[PET-OMat-S (machine-learned potential)] MoRu (#187): formation energy from the elements = 0.07 eV per atom
[DFT (PBE)] Ru₃Al₄ (#8): volume = 15.0 Å³/atom
[DFT (PBEsol)] Pb2HfTiO6 (P4mm), +0.5% uniaxial strain along [001]: average lateral strain = -0.125 %
[MACE-MPA-0 (machine-learned potential)] Cs₂AuInI₆ (#123): bulk elastic modulus = 18 GPa
[DFT (PBE)] Na₈Al₃InPb₄ (#187): DOS near EF (about ±0.4 eV) = 0.448 states/eV per atom
[rSCAN] HgBr (#225): theoretical bandgap = 0.00 eV
[DFT (PBEsol)] MnFeCo₂Ni₄ (#12): DOS near EF (about ±0.2 eV) = 1.058 states/eV per atom, spin polarization around the Fermi energy = -14.30 %, maximum spin magnetic moment on a single atom = 2.763 μB
[PET-MAD-S 1.6 (machine-learned potential)] Al2PBi (R-3m), +2.4% biaxial strain in the (0001) plane: energy relative to the unstrained structure = 11.01 meV atom⁻¹, average in-plane stress (σxx + σyy)/2 (tensile > 0) = 3.428 GPa
[DFT-LDA] WMoTe4 (Pm) (remark: doubtful: it includes the strain energy of another functional's geometry): formation energy from the elements = -0.13 eV per atom
[HSE06 hybrid DFT] Al₄PSbAs₂ (#82), biaxial ε∥ = +2.4%, (110) plane: theoretical minimum direct band gap = 1.575 eV
[PET-MAD-S 1.6 (machine-learned potential)] Al₂NP (#26) (remark: without LO-TO splitting): highest-frequency Γ mode without LO–TO splitting = 659 1/cm
[HSE06@PBE] Hf4ZrSe10 (P-3m1): theoretical bandgap = 0.95 eV
[PBE+D3(BJ)] ordered WS₁.₇₅Se₀.₂₅ (#6), -1% axial strain in the [010] direction (remark: doubtful): conduction-band effective mass = 0.57 m_0
[DFT (PBEsol)] TaNbC (#156): cell parameter a = 3.102 angstrom, lattice constant c = 4.934 angstrom, density = 11.55 g/cm3, average nearest-neighbor distance = 2.179 angstrom, minimum distance from C to its nearest neighbors = 2.177 angstrom, maximum first-shell C–neighbour separation r_max = 2.181 angstrom
[DFT (PBEsol)] InGaPAs (Cm), on the lattice of InGaPSb: average nearest-neighbor distance = 2.522 angstrom, average of the 4 shortest interatomic distances from the As site = 2.629 angstrom
[DFT-LDA] FeB-type TiSi, -1.2% axial strain in the [100] direction: maximum first-shell Ti–neighbour separation r_max = 2.709 angstrom, average lateral strain = 0.325 %
[DFT (PBEsol)] L10 MnGa (#123), biaxial ε∥ = +1.5%, (001) plane: cell parameter a = 2.727 angstrom, lattice constant c = 3.508 angstrom, density = 7.933 g/cm3, average nearest-neighbor distance = 2.607 angstrom, minimum distance from Mn to its nearest neighbors = 2.607 angstrom, maximum first-shell Mn–neighbour separation r_max = 2.727 angstrom
[DFT (PBE)] Sc₃C₂I (#164): formation energy from the elements = -0.74 eV per atom
[PW91] ε-Hf₃N₂, +1% axial strain in the [0001] direction: theoretical bandgap = 0.00 eV
[HSEsol] Cu2ZnTiS4 (I-42m): theoretical bandgap = 1.68 eV
[PET-OMat-S+D3(BJ) (machine-learned potential)] hexagonal WSi₂: volume = 13.2 Å³/atom [lab value: WSi2 (I4/mmm): volume = 13.48 Å³/atom (diffraction)]
[r2SCAN meta-GGA] hcp Lu, biaxial ε∥ = +1%, (0001) plane: cell parameter a = 3.543 angstrom, lattice constant c = 5.448 angstrom, density = 9.811 g/cm3, average nearest-neighbor distance = 3.407 angstrom, minimum distance from Lu to its nearest neighbors = 3.407 angstrom, maximum first-shell Lu–neighbour separation r_max = 3.543 angstrom [lab value: unstrained Lu (P63/mmc): density = 9.841 g/cm³ (298 K); unstrained Lu (α, hP2, P63/mmc): a = 3.505, c = 5.549 Å (298 K)]
[DFT (PBE)] W (Im-3m): volume = 16.2 Å³/atom [lab value: volume = 15.85 Å³/atom (298 K, diffraction)]
[DFT (PBE)] VO₂(R): density = 4.602 g/cm3, average nearest-neighbor distance = 1.925 angstrom, cell parameter a = 4.588 angstrom, lattice constant c = 2.843 angstrom, average of the 6 shortest interatomic distances from the V site = 1.932 angstrom [lab value: density = 4.65 g/cm³ (tetragonal, theoretical density), a = 4.55, c = 2.86 Å (rutile R, high-temperature phase)]